Simulation summary

When bulk SiP (Cmc21) is measured, the band gap is 1.71 eV. Calculations on an atomically thin sheet of SiP (R3m, rhombohedral) (1 ML) with HSE12 yield a calculated Eg (direct) of 3.323 eV and a directionally averaged hole effective mass (harmonic mean) of 2.770 m_e.

Calculations on IrSn4 (Ccce) with HSE06 hybrid DFT (remark: doubtful) yield a density of states within about 0.2 eV of the Fermi energy of 0.317 states/eV per atom.

Calculations on Ca3Pt2Rh2Ge4 (Immm) with r2SCAN meta-GGA yield a density of states within about 0.4 eV of the Fermi energy of 0.376 states/eV per atom.

With HISS+SOC, we obtain for the (101) surface of Pt4Ag (I4/m) (9.9 Å film) (remark: doubtful: it includes the strain energy of another functional's geometry) a γ_surf of 2.1 J/m^2.

With DFT-LDA, we obtain for the Sn_Y defect in Y2Ru2O7 (Fd-3m, cubic) (1 out of 8) (remark: doubtful: the cells may be in different spin or electronic states, so their differences needn't come from the stated change) an energy of substitution of 5.5 eV.

Calculations on Co substituting for Si (site 2 of 2) in Pd2Si (P31m) (1 in 9) with vdW-DF (remark: doubtful: it includes the strain energy of another functional's geometry) yield an energy of substitution of 1.9 eV.

Calculations on the Mg_Ge defect (6-fold site) in titanite-type CaGe2O5 (C2/c, monoclinic) (1 out of 8) with HSE06 hybrid DFT yield a calculated energy of the lowest unoccupied state relative to the highest occupied state of 2.373 eV, a net μ_spin per cell of 2 μB and a largest atomic spin magnetic moment of 0.765 μB.

Experimentally, bulk BiSeBr (Pnma) has an optical gap of 1.54 eV (light polarised E perpendicular to c). Calculations on an atomically thin sheet of BiSeBr (P63mc, hexagonal) (2 monolayers) with HSE12 yield a calculated band gap Eg of 2.1 eV.

Calculations on the TaNb4Ru5 (110) surface (P4/m, tetragonal) (10.1 Å slab) with HISS (remark: doubtful: it includes the strain energy of another functional's geometry) yield a γ_surf of 2.6 J/m^2.

With PET-OMAD-S (machine-learned potential), we obtain for a neutral As vacancy (site 1 of 3) in La2Cu3AuAs4 (P-4m2) (40-atom cell, from the pure elements) a formation energy of 0.5 eV.

Calculations on the In3P2Sb (110) surface (Cmc21, orthorhombic) (12.7 Å slab) with vdW-DF3-opt2 yield an ionization potential of 5.2 eV.

With HISS, we obtain for the v_Sc^{×} defect (12-fold site) in Sc5Ga2Te (Fmmm, orthorhombic) (cell size N_atoms = 32) a density of states within about 0.4 eV of the Fermi energy of 0.744 states/eV per atom.

Calculations on the La3Pd2CuIn3 (10-10) surface (P-62m, hexagonal) (6.6 Å slab) with r2SCAN meta-GGA yield an average nearest-neighbor distance ⟨dNN⟩ of 2.886 Å, a film thickness t from the outermost nuclear positions of 5.154 Å and a shortest nearest-neighbor distance of 2.747 Å.

With r2SCAN meta-GGA, we obtain for ZrInTe (I4/mmm, tetragonal) an a-axis lattice constant of 4.053 Å, a lattice parameter c of 17.68 Å, a mass per unit volume of 7.631 g/cm3, an average nearest-neighbor distance ⟨dNN⟩ of 2.980 Å and a shortest nearest-neighbor distance of 2.866 Å.

With SevenNet-l3i5 (machine-learned potential), we obtain for Zr6C2O (Pnnm, orthorhombic) a volume of 17 Å³ per atom.

With DFT (PBEsol), we obtain for the AgIn12Bi6 (10-11) surface (R-3, rhombohedral) (16.2 Å slab) a film thickness t from the outermost nuclear positions of 15.21 Å.

Calculations on the Pt_Co defect in CaRuCoSi2 (I-4m2, tetragonal) (1 out of 5) with DFT (PBEsol) yield an energy of substitution of -1.2 eV.

Calculations on Au4Sn (I4/m, tetragonal) with r2SCAN meta-GGA yield a density of states within about 0.4 eV of the Fermi energy of 0.303 states/eV per atom.

Calculations on Mg2Zn5CdSe8 (I-4m2, tetragonal) (dopants on mutually distant sites) with DFT (PBEsol) yield a calculated maximum gap around the Fermi energy of 1.383 eV and a calculated energy of the lowest unoccupied state relative to the highest occupied state of 1.383 eV.

Calculations on UPt2Sn (P63/mmc, hexagonal) with DFT-LDA (remark: doubtful: it includes the strain energy of another functional's geometry) yield a ΔHf of -0.4 eV/atom.

Calculations on Nb substituting for Cu in 2H-ScCuO2 (P63/mmc) (1 in 8) with DFT (PBEsol) yield a net μ_spin per cell of 2 μB.

Calculations on a neutral C interstitial in Pt3Ag (P-6m2) (36-atom cell, Pt-rich) with DFT (PBEsol) yield a formation energy of 1.4 eV.

With r²SCAN+SOC, we obtain for the TaRh6Pt5 (010) surface (Cmmm, orthorhombic) (5.8 Å slab) (remark: doubtful: it includes the strain energy of another functional's geometry) a γ_surf of 2.2 J/m^2.

Calculations on the v_Te^{×} defect (site 1 of 6) in Cd4HgZnTe6 (Cm, monoclinic) (36-atom supercell, referenced to the pure elements) with PBEsol+D3 (remark: doubtful: it includes the strain energy of another functional's geometry) yield a formation energy of 3.0 eV.

Calculations on the Mg2Pb2SnS5 (11-20) surface (R-3m, rhombohedral) (3.9 Å slab) with TASK yield an ionization potential of 5.4 eV.

With r2SCAN meta-GGA, we obtain for ZrTiMoCu (F-43m, cubic) a density of states within about 0.4 eV of the Fermi energy of 0.740 states/eV per atom.

Calculations on the InScO3 (11-20) surface (R3m, rhombohedral) (6.8 Å slab) with r2SCAN meta-GGA yield a γ_surf of 1.1 J/m^2.

With HSE06 hybrid DFT, we obtain for the N_i^{×} defect in Ba3Pd4Au4 (I-42m, tetragonal) (cell size N_atoms = 33) (remark: doubtful: the average over energy may be far from the value at the Fermi level itself, and can even change the other way) a density of states within about 0.4 eV of the Fermi energy of 0.162 states/eV per atom.

Calculations on Mn substituting for Nb in rhombohedral KNbO3 (R3m) (1 in 7) with r²SCAN-L yield a largest atomic spin magnetic moment of 2.582 μB.

Calculations on the CdZn4Te5 (010) surface (Cm, monoclinic) (4.3 Å slab) with r²SCAN+D4 yield a γ_surf of 0.3 J/m^2.

Calculations on Hf substituting for Zr (next to 1 N and 3 O) in Zr8N2O3 (C2/m) (1 in 16) with DFT (PBEsol) yield a density of states within about 0.4 eV of the Fermi energy of 0.461 states/eV per atom.

Calculations on the Sc_Al^{×} defect in YSc2Al (P4/mmm, tetragonal) (32-atom supercell, referenced to the pure elements) with r2SCAN meta-GGA yield a formation energy of 1.6 eV.